Simulation summary

Calculations on Ni$_{2}$Sr (No. 191) (element: Ni) with r2SCAN, with a core hole yield a mean Ni 2p3/2 binding energy with a core hole of 851.80 eV and a range of the Ni 2p3/2 binding energies over the sites of 0.00 eV. With r²SCAN, we obtain for KAu4In6 (P-6m2) a net moment of 0.00 μB/atom. Calculations on IBr3Cl2 (C2/c) with rev-vdW-DF2 yield a net moment of 0.00 μB/atom. With r²SCAN, we obtain for SnGeO$_{4}$ (No. 13) a density of 6.77 g/cm³, an energy above competing phases of 35 meV/atom and a cohesive energy of 4.89 eV/atom. Experimentally, Sn4Sr (Cmcm) has a volume of 28.32 Å³/atom (293 K, diffraction). Calculations on Sn$_{4}$Sr (No. 63) with r²SCAN yield a volume of 29.0 Å³/atom. With r²SCAN, we obtain for GaCa (No. 221) an energy of formation of -0.48 eV/atom. With GGA-PBEsol, we obtain for RhIrBiSb (P3m1) a volume of 20.0 Å³/atom. Calculations on Ca$_{2}$Li$_{3}$Cl$_{7}$ (No. 2) with r2SCAN+rVV10 (remark: without LO-TO splitting) yield a top optical phonon of 337 cm-1. With r²SCAN, we obtain for AlNaTe$_{2}$ (No. 33) a density of 3.68 g/cm³, an energy above competing phases of 10 meV/atom and a cohesive energy of 3.13 eV/atom. With GGA-PBEsol, we obtain for Rh$_{2}$YLu (No. 225) a calculated band gap of 0.00 eV. With r²SCAN, we obtain for InZrH (No. 187) a density of 6.99 g/cm³, an energy above competing phases of 16 meV/atom, a cohesive energy of 3.97 eV/atom and a states at Fermi level of 0.31 per eV per atom. Calculations on TaSeS (No. 186) with r2SCAN, for the best-conducting or the mean polarisation yield an energy of the lowest plasmon for the best-conducting or the mean polarisation of 0.70 eV. Calculations on HfBa$_{2}$SbO$_{6}$ (No. 160) (gap: G0W0, wavelength: 589, thickness: 500) with r2SCAN with independent particles and G0W0's gap, at long wavelengths yield a long-wave refractive index by independent particles of 2.07 and a long-wave birefringence by independent particles of 0.017. Calculations on HgCsBr$_{3}$ (No. 25) with r2SCAN+rVV10 yield a net moment of 0.00 μB/atom. Calculations on SiP (No. 225) with PBEsol with the coupling to phonons yield a Sommerfeld coefficient γ of 2.13 mJ/(mol K²). Calculations on Hg$_{2}$Sr (No. 191) with r2SCAN+rVV10 yield a spin polarisation of the current, negative for the minority spin of 0.0 %, a root-mean-square Fermi velocity of 6.43 10⁵ m/s, a lowest plasma frequency of any direction of 4.41 eV, a resistivity times mean free path of 16.9 10⁻¹⁶ Ω m², a resistivity times mean free path, along the best axis of 16.5 10⁻¹⁶ Ω m² and a resistivity times mean free path, along the worst axis of 17.1 10⁻¹⁶ Ω m².